DFT results

Sc7Ge2Te2 (Imm2), (010)-oriented surface, 20.6 Å film by DFT (PBEsol) => E_surf 1.55 J m⁻²
Ti4InC2P (P-6m2) by DFT-LDA => DOS within ~0.2 eV of EF 0.514 states/eV per atom
CaPd2Sn (P63/mmc), Va_Pd^0, 32-atom cell, from the pure elements by rev-vdW-DF2 (remark: doubtful: it includes the strain energy of another functional's geometry) => formation enthalpy 0.93 eV
TiVFeCo (F-43m) by DFT (PBEsol) => cell volume per atom 12.0 Å3/atom
CaY3, slab model of the (0001) surface, about 11 Å thick ({0001} on the underlying hexagonal axes), with Mg for the outermost Ca by HSE06 hybrid DFT => theoretical band-gap energy 0.00 eV
LaIr4Ge6 (I-42m), (001) surface, 8.9 Å film by DFT-LDA => DOS within ~0.2 eV of EF 0.433 states/eV per atom
Sc2In3AlN6 (P2/m), Ge_In (site 1 of 2), 1 in 6 by DFT (PBEsol) => energy of substitution 0.59 eV
Pb2CdSnTe4 (R3m), Va_Pb^0 (site 1 of 2), 32-atom cell, from the pure elements by rev-vdW-DF2 => formation enthalpy 1.64 eV
InSb (Cmcm), Ga substituting for In (site 1 of 2), 8.33% Ga by HISS (remark: doubtful: the k-mesh, or the interpolation on it, may be too coarse) => DOS within ~0.4 eV of EF 0.302 states/eV per atom
Al2B3As3Sb2 (Imm2), (010)-oriented surface, 7.5 Å film by r2SCAN+D3(BJ) (remark: doubtful: the cells may differ in a second way, such as a distortion that only some of them made, so their differences needn't come from the stated change) => E_surf 1.00 J m⁻²
BaZn3Ga4 (P4/mmm) by r2SCAN meta-GGA => length of lattice vector a 4.447 angstrom, c 8.172 angstrom
Hf2TiN3 (P21/m), (100) surface, 16.2 Å film by PET-OMAD-S (machine-learned potential) => E_surf 2.79 J m⁻²
LaPdGaAl2 (Imm2) by HSE06 hybrid DFT => DOS within ~0.2 eV of EF 0.370 states/eV per atom
BaGe2 (Pnma), Bi_Ge (site 1 of 3), 1 in 32 by DFT-LDA => theoretical largest gap near EF 0.463 eV, theoretical HOMO-LUMO gap 0.000 eV; vs measured: undoped BaGe2 (orthorhombic, Pnma): band gap 1.0 eV
ordered Si1.5Ge0.5C (P-4m2), C_i^0, 48-atom cell by DFT (PBEsol) => DOS within ~0.4 eV of EF 0.181 states/eV per atom
Cu4Ag2Al9 (C2) by r2SCAN meta-GGA => DOS within ~0.4 eV of EF 0.298 states/eV per atom, energy of mixing ΔE_mix (reference states: Ag2Al3 and Cu2Al3, both in space group Immm) 19.80 meV per atom
TiSnSb (Fddd), (010)-oriented surface, 12.1 Å film by HSE12 => DOS within ~0.2 eV of EF 0.390 states/eV per atom
GaAl2N3 (I-4m2), (100)-oriented surface, 9.4 Å film by r2SCAN meta-GGA => theoretical direct gap Eg,dir 2.911 eV; vs measured: GaAl2N3 (alloy, P63mc): band gap 4.87 eV (film, optical transmittance and reflectance)
Nb3W2Mo2 (R-3m), (10-11) surface, 7.7 Å film by r2SCAN meta-GGA => avg. NN distance rNN 2.601 angstrom, slab thickness d between the centres of the outermost atoms 6.481 angstrom, shortest interatomic distance 2.470 angstrom
LiHfPtAl (F-43m), neutral Li vacancy, 32-atom cell, from the pure elements by PET-MAD-S 1.6 (machine-learned potential) => formation enthalpy -0.05 eV
Pd3Al (I4/mcm), (101) surface, 8.9 Å film by r2SCAN+SOC => DOS within ~0.2 eV of EF 0.388 states/eV per atom
ordered Sc0.25In0.25Al0.5N (C2/m), (010)-oriented surface, 6.1 Å film by TM => theoretical direct gap Eg,dir 0.695 eV
RbLiSnBr3Cl3 (P1) by AM05 => energy of mixing ΔE_mix (reference states: RbLiSnCl6 and RbLiSnBr6, both in space group P312) -0.893 meV per atom
ordered InTe0.25Se0.5S0.25 (Pm), Sn_In (site 4 of 8), 1 in 16 by r2SCAN+D3(BJ) (remark: doubtful: the moment doesn't fit the electron count, so bands are partly filled on this k-mesh) => theoretical HOMO-LUMO gap 0.000 eV
Al3AsSb2 (I-4m2) by PET-OMAD-S (machine-learned potential) => VRH shear modulus G 30.09 GPa, Young's modulus (Voigt–Reuss–Hill average) 76.22 GPa, elastic stiffness coefficient c11 100.5 GPa, elastic stiffness coefficient c12 22.59 GPa, elastic stiffness coefficient c13 40.84 GPa, elastic stiffness coefficient c33 80.52 GPa
LiLa2O3H (Immm), (010)-oriented surface, 3.7 Å film by r2SCAN meta-GGA => electron affinity χ 0.92 eV
CrCo3 (Pm-3m) by r2SCAN meta-GGA => mean Fermi speed 2.787 10⁵ m/s
δ-Al3Ni2, Cr_Ni, 1 in 12 by HSE12s => DOS within ~0.4 eV of EF 0.228 states/eV per atom, spin polarization around the Fermi energy 0.45 %, cell spin magnetic moment 4.046 Bohr magnetons, maximum spin magnetic moment on a single atom 3.638 Bohr magnetons
V2Se3 (P21/m), Sb_Se (3-fold site), 1 in 18 by PET-OMat-S (machine-learned potential) => energy of substitution 1.76 eV
hafnon (HfSiO4), (110)-oriented surface, 9.3 Å film by vdW-DF-C09 => theoretical band-gap energy 4.44 eV; vs measured: bulk HfSiO4 (amorphous): band gap 6.0 eV
Mg4YAu5 (P4/mmm), Zn substituting for Au (site 1 of 3), 1 in 20 by r2SCAN meta-GGA => energy of substitution 0.93 eV
orthorhombic BiVO4 by HSE06 hybrid DFT => theoretical band-gap energy 3.94 eV